First-principles data

Ta2O5 [Cmmm], +3.6% shear strain between [100] and [010] by revPBE0 → calculated minimum direct band gap 5.130 eV [measured: unstrained Ta2O5 (Amm2): band gap = 4.0 eV (powder, diffuse reflectance)]
PbZrO3 [Ima2] by GGA-PBEsol → calculated minimum direct band gap 2.423 eV
ordered In0.2Ga0.8P [Imm2], on the lattice of InGa4As5 by HLE16 → calculated minimum direct band gap 1.012 eV
InSnF5 [Immm], -1.5% biaxial strain in the (001) plane by BEEF-vdW → calculated minimum direct band gap 2.706 eV
SrHOI [P6_3mc], at 6 GPa by DFT-LDA → calculated minimum direct band gap 3.896 eV
MgHg2ZnS4 [P3m1] by CAM-B3LYP → calculated minimum direct band gap 3.998 eV
half-Heusler ScPdSb, +0.5% biaxial strain in the (001) plane by HSE12 → calculated minimum direct band gap 1.550 eV
Sr3Al2O6 [I4/mmm] by WC → calculated minimum direct band gap 2.206 eV [measured: Sr3Al2O6 (Pa-3): band gap = 6.3 eV]
Sr2CaTe3 [P-3m1] by HSE06 hybrid DFT → calculated minimum direct band gap 3.346 eV
LaBrClI [Pm] by r2SCAN+SOC → calculated minimum direct band gap 2.761 eV
CsRb2At3 [P-3m1], +1% biaxial strain in the (0001) plane, other dimensions held by DFT-LDA → calculated minimum direct band gap 2.927 eV
CaNb2O6 [C2/m], -0.5% biaxial strain in the (001) plane by r2SCAN+D3(BJ)-ATM → calculated minimum direct band gap 4.210 eV
NaAg3Cl2I2 [C2] by HSE06 hybrid DFT → calculated minimum direct band gap 2.978 eV, directional harmonic mean hole mass ⟨1/m_h*⟩⁻¹ 0.878 m₀
CdGa2GeAs4 [I-42m] by PBE0-1/3 → calculated minimum direct band gap 1.998 eV
ordered CdS0.4Te0.6 [I-4m2] by DFT-LDA → calculated minimum direct band gap 0.486 eV
BeAg2PbSe4 [I-4], on the lattice of BeAg2GeSe4 by SCAN+rVV10 → calculated minimum direct band gap 0.278 eV